Simulation summary

GGA-PBEsol run on hexagonal hafnium diboride finished: cell volume per atom = 9.8 Å^3/atom; vs measured: volume = 9.90 Å³/atom (diffraction)
GGA-PBEsol run on breithauptite (nickel antimonide) [P6_3/mmc] finished: electronic density of states near the Fermi level (within about 0.2 eV) = 0.503 states/eV per atom, avg. Fermi velocity vF = 6.211 10⁵ m/s